Computed values

- ordered Ge0.5Si2.5C in R3m, no. 160, +2% isotropic strain within the (0001) plane: PET-OMat-S (machine-learned potential) volume 15.6 Å³/atom
- zinc metasilicate (ZnSiO3) in R32, no. 155, +1% isotropic strain within the (0001) plane: SevenNet-l3i5 (machine-learned potential) volume 9.4 Å³/atom [experiment: unstrained ZnSiO3 (C2/c): volume 11.05 Å³/atom (diffraction)]
- HfCr6Ga6 in Immm: DFT (PBE) volume 14.3 Å³/atom
- Cu3GeO4 in Cm: rev-vdW-DF2 volume 11.2 Å³/atom
- CuPt-type In0.5Ga0.5As, under uniaxial strain of +1.5% in the [0001] direction: SevenNet-0+D3(BJ) (machine-learned potential) volume 25.9 Å³/atom
- AuPdSi2 in Cmcm, no. 63: DFT (PBE) volume 16.4 Å³/atom
- LuTaO4 in P-4m2: r2SCAN meta-GGA volume 11.1 Å³/atom [experiment: LuTaO4 (P2/c): volume 11.92 Å³/atom (diffraction)]
- AlTaO4 in C2/m: SevenNet-l3i5+D3(BJ) (machine-learned potential) volume 11.9 Å³/atom [experiment: volume 11.73 Å³/atom (diffraction)]
- HfZrTi2N4 in Cm, no. 8, under uniaxial strain of +3% in the [010] direction: PET-MAD-S 1.6 (machine-learned potential) volume 11.0 Å³/atom
- ordered Mg0.5Zn0.5O in Pmc21, no. 26, under uniaxial strain of +3% in the [100] direction: AM05 volume 12.1 Å³/atom
- CuCdGaO3 in P3m1, no. 156, at 12 GPa: AM05+U volume 10.2 Å³/atom
- purple plague (AuAl2) in Fm-3m, at 8 GPa: MS2 volume 17.1 Å³/atom [experiment: AuAl2 (Fm-3m) at ambient pressure: volume 18.00 Å³/atom (diffraction)]
- hexagonal close-packed yttrium: DFT (PBE) volume 32.9 Å³/atom [experiment: volume 33.01 Å³/atom (diffraction)]
- orthorhombic PdSn, +2% isotropic strain within the (100) plane: r2SCAN meta-GGA volume 19.8 Å³/atom [experiment: unstrained PdSn (Pnma): volume 18.74 Å³/atom (diffraction)]
- Co5Pd in R32, no. 155, under uniaxial strain of -2% in the [1-100] direction: SevenNet-0 (machine-learned potential) volume 11.7 Å³/atom
- wurtzite GaP in P63mc, +0.75% biaxial strain in the (0001) plane: GFN1-xTB (tight binding) volume 22.8 Å³/atom [experiment: unstrained GaP (F-43m): volume 20.24 Å³/atom (diffraction)]